According to DFT (LDA), orthorhombic TiNiIn (Amm2, no. 38) has a mean atomic volume of 15.6 Å³/atom. At the DFT-PBEsol level, rock-salt ScN (Fm-3m) (remark: without LO-TO splitting) shows a highest phonon wavenumber at q = 0 (without LO–TO splitting) of 306 1/cm. Experimentally, ScN (Fm-3m) has a highest zone-centre phonon of 340.7 cm⁻¹ (film, spectroscopic ellipsometry). According to PET-MAD-S 1.6 (machine-learned potential), BaHgF4 (R-3m) has a bulk modulus of 72 GPa. According to DFT-PBE, rhombohedral MgCuO2 (R-3m, no. 166) has a density of states within about 0.2 eV of the Fermi energy of 0.794 states/eV per atom, a ⟨vF⟩ of 1.321 10⁵ m/s, a spin polarisation of the electronic states near the Fermi level of -99.85 % and a maximum atom-resolved spin moment of 0.595 μB. At the MACE-MPA-0 (machine-learned potential) level, monoclinic In5GaSbAs5 (Cm, no. 8) shows a mean atomic volume of 29.8 Å³/atom. According to PBE+U, MgNi2O3 (Immm) has a lattice parameter along the a axis of 2.990 Å, a cell parameter along the b axis of 4.221 Å and a lattice parameter c of 8.931 Å. At the DFT (LDA) level, a sheet of ZrSnTe4 shows a density of states within about 0.2 eV of the Fermi energy of 0.354 states/eV per atom. According to DFT-HSE06, trigonal Cs2TiF6 (P-3m1, no. 164) has a calculated minimum direct band gap of 7.118 eV. At the r2SCAN+rVV10 level, rock-salt HfN (Fm-3m, no. 225) shows a mean atomic volume of 11.4 Å³/atom. When it is measured, the volume is 11.53 Å³/atom (diffraction). According to MACE-MPA-0 (machine-learned potential), zinc-blende GaAs (+4.5% strain along the [110] axis, no transverse cell relaxation) has a lowest zone-centre optic mode frequency (negative when imaginary) of 227.2 1/cm. At the DFT-PBE level, MnP-type VAs shows a longest center-to-vertex distance in the V coordination polyhedron of 3.053 Å. According to PET-OMat-S (machine-learned potential), rhombohedral BSbGaAl2As5 (R3m, no. 160) has a mean atomic volume of 23.4 Å³/atom. At the LAK level, rhombohedral Cu3TeS3Cl (R3m, no. 160) ((10-10) plane strained biaxially by -2.4%, remaining dimensions unchanged) (remark: doubtful) shows a directional harmonic mean hole mass ⟨1/mh*⟩⁻¹ of 0.794 m_0. According to AM05, orthorhombic Al2B2N3Sb (Pmm2, no. 25) has a density of states within about 0.2 eV of the Fermi energy of 0.125 states/eV per atom. According to MACE-MPA-0 (machine-learned potential), trigonal La2YLuO6 (P3m1, no. 156) (at a pressure of 1.5 GPa) has a mean atomic volume of 14.7 Å³/atom. At the MACE-MPA-0 (machine-learned potential) level, trigonal Ti3VAl2C2 (P3m1, no. 156) (+2% (0001) biaxial strain) shows a mean atomic volume of 13.7 Å³/atom. According to MACE-MPA-0 (machine-learned potential), Mg2GaAl3O8 (C2/m) (remark: without LO-TO splitting) has a highest phonon wavenumber at q = 0 (without LO–TO splitting) of 721 1/cm. At the DFT-PBE level, orthorhombic ZrTi3O8 (C222, no. 21) ((010) plane strained biaxially by +2.4%, remaining dimensions unchanged) (remark: doubtful) shows a directional harmonic mean hole mass ⟨1/mh*⟩⁻¹ of 2.633 m_0 and a total energy per atom referenced to zero strain of 18.61 meV atom⁻¹. According to DFT-PBEsol, rhombohedral ZrSi2N4 (R3m, no. 160) (remark: doubtful) has a calculated electronic band gap of 2.19 eV. At the DFT-r2SCAN level, In4O4SeS (P-6m2) (+0.5% biaxial strain in the (0001) plane) shows a lattice parameter along the a axis of 3.688 Å, a lattice parameter c of 13.11 Å, a D_calc of 6.820 g/cm3, a ⟨dNN⟩ of 2.327 Å, a d_min(In–first shell) of 2.200 Å and a longest center-to-vertex distance in the In coordination polyhedron of 2.265 Å. At the HSE06@PBE level, monoclinic Ga4Al4NP7 (Cm, no. 8) (under +2.4% shear between [001] and [010]) shows a calculated electronic band gap of 0.92 eV. According to DFT-PBE, hexagonal AgMnO2 (P63/mmc, no. 194) has a D_calc of 6.363 g/cm3, a ⟨dNN⟩ of 2.054 Å, a lattice parameter along the a axis of 3.068 Å, a lattice parameter c of 12.47 Å and a mean bond length between the Mn site and its 6 nearest neighbours of 2.028 Å. According to DFT (LDA), cubic KBaSnNbO6 (F-43m, no. 216) has a calculated minimum direct band gap of 3.174 eV. According to PET-OMat-S (machine-learned potential), tetragonal BaAg2Se2 (I4/mmm, no. 139) has a bulk modulus of 47 GPa. At the SevenNet-l3i5 (machine-learned potential) level, Zn6S5Se (P3m1) (-1% biaxial strain in the (0001) plane) shows a total energy per atom referenced to zero strain of 1.768 meV atom⁻¹ and a direction-averaged in-plane stress σip (positive for tension) of -1.379 GPa. At the DFT-PBEsol level, Sn2CGe (Pmn21) (at 3 GPa) shows a lattice parameter along the a axis of 3.833 Å, a cell parameter along the b axis of 7.920 Å, a lattice parameter c of 5.433 Å, a D_calc of 6.485 g/cm3, a ⟨dNN⟩ of 2.277 Å and a d_min(Ge–first shell) of 2.551 Å. According to rev-vdW-DF2, B1 PbSe has a lattice parameter along the a axis of 6.169 Å, a D_calc of 8.095 g/cm3, a ⟨dNN⟩ of 3.085 Å and a minimum distance from Pb to any other atom of 3.085 Å. Experimentally, it has a = 6.117 Å (NaCl type, 300 K) and a density of 8.26 g/cm³ (rock salt). At the DFT-PBE level, BiIn2GaO6 (R3) (remark: without LO-TO splitting) shows a highest phonon wavenumber at q = 0 (without LO–TO splitting) of 559 1/cm. At the HSE06@PBE level, orthorhombic GeSi2O6 (C222, no. 21) (+1.6% (010) biaxial strain) shows a calculated electronic band gap of 6.26 eV. At the PET-OMAD-S (machine-learned potential) level, monoclinic BaSrTi2O6 (Pm, no. 6) (uniaxial strain ε = +1.5% along [100]) shows a total energy per atom referenced to zero strain of 0.652 meV atom⁻¹ and a uniaxial stress (tension positive) of 1.089 GPa. According to DFT-PBEsol, monoclinic InGa2AlSb4 (Cm, no. 8) (at a pressure of 4.5 GPa) has a longest center-to-vertex distance in the In coordination polyhedron of 2.739 Å and a ΔV/V0 of -7.361 %. According to DFT-PBEsol, tetragonal CdHgTe2 (P-4m2, no. 115) (at a pressure of 1 GPa) has a ΔV/V0 of -2.242 %.